| formula | space group | system | method | remark | result | measured |
|---|---|---|---|---|---|---|
| Hg$_{2}$Mg$_{4}$STe$_{5}$ | P1, No. 1 | - | HSE | - | mean distance from S to its 4 nearest neighbours 2.560 Å | - |
| Ge4SSeTe2 | R3m | at 6 GPa | r²SCAN | - | lowest optical phonon at the zone centre (negative if imaginary) 47.84 cm⁻¹ | - |
| niobium tungsten vanadium carbide NbW$_{4}$VC$_{6}$ | P$\bar{6}$m2, No. 187 | - | rMS-RPBEl | doubtful: it includes the strain energy of another functional's geometry | formation energy -0.1 eV per atom | - |
| niobium rhodium germanide NbRhGe | F$\bar{4}$3m, No. 216 | under uniaxial strain of +1.5% in the [110] direction, other dimensions fixed | MS0 | - | theoretical band gap 0.9 eV | - |
| CSi$_{2}$Sn | Fmm2, No. 42 | under biaxial strain of +1.5% in the (010) plane | BEEF-vdW | - | lowest optical phonon at the zone centre (negative if imaginary) 140.5 cm⁻¹ | - |
| ZrCoGe2Si2 | R3m | on the lattice of TiCoGe2Si2 | HSE | - | density of states within about 0.2 eV of the Fermi level 0.200 states/eV per atom | - |
| lanthanum tin oxide La$_{3}$SnO | Pm$\bar{3}$m, No. 221 | under biaxial strain of -0.8% in the (001) plane | OFR2 | - | density of states within about 0.2 eV of the Fermi level 0.932 states/eV per atom; energy relative to the unstrained cell 1.576 meV/atom; mean in-plane stress, positive in tension -1.292 GPa | - |
| FeLiO6Zr2 | No. 146 | - | MACE-MPA-0 (machine-learned potential) | - | volume 12 Å³ per atom | - |
| CsNaOsO4 | I-4 | -1% biaxial strain in the (100) plane | r²SCAN | - | lattice constant c 7.963 Å; density 4.216 g/cm³; mean distance to the nearest neighbour 2.050 Å; shortest distance from Na to its first shell of neighbours 2.310 Å; longest distance from Na to its first shell of neighbours 2.325 Å; strain normal to the (100) plane 0.756 % | - |
| aluminum phosphide AlP | P4$_{2}$/mnm, No. 136 | - | DFT-LDA | - | theoretical smallest direct gap 1.694 eV | AlP (F-43m): smallest direct gap 3.6 eV (298 K) |
| monoclinic Cu$_{2}$GeS$_{3}$ | - | under biaxial strain of +1.5% in the (001) plane | PET-OMat-S (machine-learned potential) | - | energy relative to the unstrained cell 3.813 meV/atom; mean in-plane stress, positive in tension 2.122 GPa | - |
| B2 HfRh | - | - | MS2 | - | volume 17 Å³ per atom | volume 16.80 Å³/atom (diffraction) |
| reidite (O$_{4}$SiZr) | - | under biaxial strain of +0.8% in the (001) plane | r²SCAN | - | volume 10 Å³ per atom | unstrained O4SiZr (I41/a): volume 10.09 Å³/atom (diffraction) |
| Ba5CaSi2O2 | Imm2 | - | GGA-PBEsol | - | formation energy -1.3 eV per atom | - |
| H$_{2}$SSr$_{2}$ | I4/mmm, No. 139 | keeping the Ba$_{2}$SH$_{2}$ lattice | N12 | - | lowest optical phonon at the zone centre (negative if imaginary) 24.18 cm⁻¹ | - |
| WRu$_{2}$ intermetallic | P6$_{3}$/mmc, No. 194 | - | rSCAN | - | density of states within about 0.2 eV of the Fermi level 0.896 states/eV per atom | - |
| SrAgZn intermetallic | P4/nmm, No. 129 | - | GGA-PBEsol | - | lowest optical phonon at the zone centre (negative if imaginary) 56.00 cm⁻¹ | - |
| AlLa | Pm-3m | - | AM05 | - | volume 27 Å³ per atom | - |
| barium aluminum gallium selenide Ba$_{2}$AlGa$_{3}$Se$_{8}$ | Pm, No. 6 | - | HSE | doubtful: it includes the strain energy of another functional's geometry | energy of mixing from BaGa2Se4 and BaAl2Se4 in the Cccm structure 0.639 meV/atom | - |
| wurtzite CdSe | P6$_{3}$mc, No. 186 | under biaxial strain of -1% in the (0001) plane | optB86b-vdW | - | volume 29 Å³ per atom | unstrained CdSe (P63mc): volume 28.05 Å³/atom (diffraction) |
| Al$_{5}$AsSb$_{4}$ | R3m, No. 160 | - | r²SCAN | - | volume 28 Å³ per atom | - |
| Co$_{3}$GeIrSi$_{3}$ | R3, No. 146 | - | r²SCAN | - | lattice constant a 6.379 Å; lattice constant c 7.921 Å; density 9.386 g/cm³; mean distance to the nearest neighbour 2.340 Å | - |
| C$_{6}$PbSi$_{3}$ | Cm, No. 8 | P = 10 GPa | r²SCAN | - | volume 10 Å³ per atom | - |
| MoPt2-type Pt$_{2}$W | - | under biaxial strain of +2% in the (001) plane | r²SCAN | without LO-TO splitting | highest zone-center phonon frequency 190 cm⁻¹ | - |